Simulation summary

At the PBEsol level, TiV3 (P4/mmm) shows a compression modulus of 170 GPa.
At the vdW-DF3-opt1 level, MgZn3Se2Te2 (Amm2) shows a calculated band gap Eg of 0.94 eV.
According to HSE06, Zn5Ge (C2/m) has a calculated band gap Eg of 0.00 eV.
At the r2SCAN level, Cd3Zn3S2Te4 (Cm) shows a V/N of 28.5 A^3/atom.
At the vdW-DF2 level, Cs3H2F (Fmmm) shows a calculated band gap Eg of 2.65 eV.
At the SevenNet-l3i5 (machine-learned potential) level, CaVO2H (P4/mmm) (remark: not the ground state; doubtful: it relaxed to a cell whose proportions differ from the given one's by over 8%; without LO-TO splitting) shows a highest-frequency Γ mode without LO–TO splitting of 1994 1/cm.
At the HSE06 level, TaPd2Ni (P4/mmm) (biaxially strained by -2.4% in the (001) plane) shows a net spin moment of 0.26 μ_B/atom.
At the MS-B86bl level, Ag2NiSn (P4/mmm) shows an E_f of 0.04 eV per atom.
At the PBEsol level, Au2ZnSiS2Se2 (C2) (remark: doubtful) shows an ε(0) of 12.6.
According to r2SCAN, Pd2CuSn2 (P-3m1) has a theoretical density of 9.275 g/cm^3, a mean nearest-neighbour distance of 2.700 angstrom, a unit cell dimension a of 4.406 angstrom, a cell parameter along the c axis of 5.471 angstrom and a mean Cu-site bond distance (CN = 6) of 2.698 angstrom.
According to r2SCAN, Cu2SbTe (P-6m2) has a unit cell dimension a of 4.179 angstrom, a cell parameter along the c axis of 5.277 angstrom, a theoretical density of 7.834 g/cm^3 and a mean nearest-neighbour distance of 2.651 angstrom.
In the lab, CaTe (Fm-3m) at ambient pressure shows a volume of 31.93 Å³/atom (diffraction). According to PET-OMat-S+D3(BJ) (machine-learned potential), B3 calcium monotelluride (under an applied pressure of 1.5 GPa) has a V/N of 40.9 A^3/atom.
At the SevenNet-0 (machine-learned potential) level, MgCu2SiS3Se (Cm) shows a lowest Γ-point phonon frequency excluding acoustic modes (imaginary reported as negative) of 70.46 1/cm.
At the MACE-MPA-0 (machine-learned potential) level, FeMo2Mn (F-43m) shows a compression modulus of 195 GPa.
At the r2SCAN level, CuGaCl4 (I-4) (biaxially strained by -2% in the (001) plane) shows an E_strained − E_unstrained of 0.660 meV atom⁻¹ and an average in-plane stress (σxx + σyy)/2 (tensile > 0) of -0.223 GPa.
At the HSE06 level, GeSbTe3 (P2_1/m) (remark: doubtful: it includes the strain energy of another functional's geometry) shows an E_f of -0.04 eV per atom.